First-principles data

Q: What does PBEsol give for Ba2 O9 Sn1 Sr1 Zr2 (#164)?
A: The ΔHf is -3.07 eV per atom.

Q: What does r²SCAN+D3(BJ) give for C4H3OsO4P (#9) (at the lattice parameters of C4H3FeO4P)?
A: The computed minimum direct band gap is 3.346 eV.

Measurements on unstrained O8 V2 Zn3 (Cmce) find a band gap of 2.96 eV (powder, UV-vis absorption edge with integrating sphere).
Q: What does RS-DDH give for O8 V2 Zn3 (#166) (+2% (0001) biaxial strain, out-of-plane dimension fixed)?
A: The computed minimum direct band gap is 5.376 eV.

Task: estimate the r²SCAN result for stannite Cu2HgSnS4 (-3% uniaxial strain parallel to [100]).
Answer: strain-induced change in total energy 2.522 meV atom⁻¹ and axial stress under uniaxial loading (tensile positive) -1.175 GPa

Task: estimate the SevenNet-l3i5 (machine-learned potential) result for Co2 Cu1 O4 Pt1 (#10).
Answer: bulk modulus 94 GPa

Q: What does mBEEF give for Ba4BiTe2I (I4/mmm)?
A: The ΔHf is -1.81 eV per atom.

Task: estimate the PBEsol result for Al1 N2 O1 Ta1 (#99) (under 10 GPa pressure).
Answer: elastic Debye temperature θD 433.9 K

Task: estimate the PET-OMat-S (machine-learned potential) result for Nb4Mn3Fe (Pmmm) (-1.6% biaxial strain in the (010) plane).
Answer: volume 14.3 A^3/atom

Q: What does WC give for CaZnSeTe (R3m)?
A: The lowest optical-branch frequency at the BZ center (negative for an imaginary mode) is 17.47 cm-1.

Task: estimate the r²SCAN+D3(BJ) result for Hf1 Pt2 S8 Sn1 (#10) (remark: doubtful: it includes the strain energy of another functional's geometry).
Answer: ΔHf -0.83 eV per atom

Q: What does PBEsol give for Sc2RuRhCo4C2 (I4/mmm)?
A: The volume is 11.5 A^3/atom.

Q: What does PBEsol give for Ac2 Hf1 N2 Te2 (#139)?
A: The elastic stiffness constant C13 is 34.11 GPa, the elastic stiffness constant C33 is 78.18 GPa, the elastic stiffness constant C44 is 39.33 GPa, the median ħω of optical transitions is 4.029 eV, the polycrystalline Poisson's ratio ν (Hill average) is 0.221 and the longitudinal sound velocity vl (polycrystalline) is 3.988 km/s.

Q: What does r²SCAN give for Ba4 Ge4 Mg1 Zn3 (#44)?
A: The computed bandgap is 0.00 eV.

Task: estimate the PBEsol+U result for B2 Co3 Dy1 (#191) (remark: doubtful).
Answer: density of electronic states g(E) within roughly 0.2 eV on either side of the Fermi level 0.515 states/eV per atom

Task: estimate the LDA result for Al3 Fe5 (#65) (+1.5% uniaxial strain parallel to [001]).
Answer: volume 10.9 A^3/atom

Q: What does PBEsol give for Co4 Pb1 U1 (#216)?
A: The density of electronic states g(E) within roughly 0.2 eV on either side of the Fermi level is 1.169 states/eV per atom.

In experiments on Sn (I41/amd), the volume is 27.05 Å³/atom (diffraction).
Task: estimate the GFN1-xTB (tight binding) result for bcc Sn.
Answer: volume 19.6 A^3/atom

Task: estimate the r²SCAN result for Ca2 Mn1 O3 (#71) (+3.6% uniaxial strain parallel to [010]).
Answer: volume 13.1 A^3/atom

Q: What does r²SCAN+rVV10 give for ordered CoGa0.8Al0.2 (#123)?
A: The ΔHf is -0.27 eV per atom.

Task: estimate the r²SCAN result for delafossite LaCuO2 (R-3m) (+1.6% biaxial strain in the (10-10) plane, other dimensions held) (remark: doubtful).
Answer: average electron effective mass 0.80 m0

Task: estimate the PET-MAD-S 1.6 (machine-learned potential) result for Cd1 K2 Pb1 (#63).
Answer: ΔHf -0.28 eV per atom

Task: estimate the HSE06 result for W2P3 (C2/m).
Answer: ΔHf -0.41 eV per atom

Q: What does HSE06+D3 give for C4H20B4Cl2N2O6 (#2) (under 0.5 GPa pressure)?
A: The computed minimum direct band gap is 5.435 eV.

Q: What does LDA give for C10H4Sb2S2 (P21/c)?
A: The density of electronic states g(E) within roughly 0.4 eV on either side of the Fermi level is 0.091 states/eV per atom.